DFT results

[DFT-HSE06] Sr2ScNbO6 [P2_1/c], (010) face, 8.5 Å thick film: surface energy σ = 1.22 J m⁻²
[DFT-PBEsol] Y5GaAl4 [P4/mmm], (110) surface, 7.5 Å film: workfunction = 3.70 eV
[vdW-DF] Cs2MgSn [Cmcm]: average volume per atom = 50.3 Å3/atom
[PET-OMat-S (machine-learned potential)] Ru5Rh [R32]: average volume per atom = 13.8 Å3/atom
[OFR2] Ca5In [P4/mmm]: DOS within ~0.4 eV of E_F = 0.929 states/eV per atom
[PET-MAD-S 1.6 (machine-learned potential)] Pd9CuIn2 [P4/mmm], neutral missing Pd atom (v_Pd) (site 1 of 4), 24-atom simulation cell, with respect to the elemental phases: E_f = 1.37 eV
[DFT-PBEsol] Pd3Se2 [R32], (0001) face, 7.8 Å thick film: surface energy σ = 1.17 J m⁻²
[DFT-r2SCAN] MgScZr [P4/nmm]: average volume per atom = 23.4 Å3/atom
[DFT-HSE06] ordered CdS0.2Te0.8 [Imm2], (100) face, 4.5 Å thick film: surface energy σ = 0.19 J m⁻²
[r2SCAN+SOC] Zr3Rh2AuAl3 [P-62m], neutral missing Al atom (v_Al), 27-atom simulation cell, with respect to the elemental phases (remark: doubtful: it includes the strain energy of another functional's geometry): E_f = 2.28 eV
[WC] Sr2MnAsO6 [I4/m], Br dopant on an O site (Br_O) (site 1 of 2), on 1 of 24 sublattice sites (remark: doubtful: the moment doesn't fit the electron count, so bands are partly filled on this k-mesh): M_tot per cell = 16.85 μB, maximum local spin moment = 3.724 μB
[DFT-PBEsol] Ta3CN2 [P-6m2], S substituting for N (site 1 of 2), 1 in 16: substitution energy E_sub = 1.63 eV
[DFT-HSE06] Mo2WPt6CuNi2 [Cmmm]: formation energy = -0.22 eV per atom
[DFT-r2SCAN] ordered Mg0.5Zn0.5Te, (110) surface slab, ca. 11 Å thick, outermost tellurium exchanged for sulfur: ionization potential = 5.58 eV
[DFT-HSE06] NaLi2Nb3Rh3In3 [Imm2]: elastic Debye temperature θ_D = 376.2 K
[DFT-HSE06] Ga2Al [P4/mmm]: DOS within ~0.4 eV of E_F = 0.347 states/eV per atom
[DFT-HSE06] ordered Ga0.25Al0.75Sb [Cc], Mg dopant on an Al site (Mg_Al) (site 1 of 3), on 1 of 12 sublattice sites: calculated max. energy gap near E_F = 1.427 eV, calculated gap between the highest occupied and lowest unoccupied levels = 0.000 eV
[DFT-PBEsol] AgNb3O8 [Cm], As dopant on an O site (As_O) (site 7 of 8), on 1 of 24 sublattice sites (remark: doubtful): M_tot per cell = 0.236 μB, maximum local spin moment = 0.029 μB
[HISS] Fe4IrAl5 [P4/mmm], (110) face, 8.2 Å thick film (remark: doubtful): workfunction = 4.71 eV
[DFT-PBEsol] NpO2 [Fm-3m]: average volume per atom = 12.6 Å3/atom [lab value: volume = 13.37 Å³/atom (diffraction)]
[DFT-PBEsol] BaPdGa6 [P4/mmm]: DOS within ~0.4 eV of E_F = 0.316 states/eV per atom
[HSE12s+SOC] Li2MgIn [Fm-3m], (110) face, 7.0 Å thick film: calculated band-gap energy = 0.00 eV
[DFT-HSE06] NaGaSi [P6_3/mmc], (11-20) face, 6.1 Å thick film: ionization potential = 4.24 eV
[DFT-r2SCAN] RbFeMo2O8 [P-3], (10-10) face, 4.9 Å thick film (remark: not the ground state; doubtful): electron affinity = 6.48 eV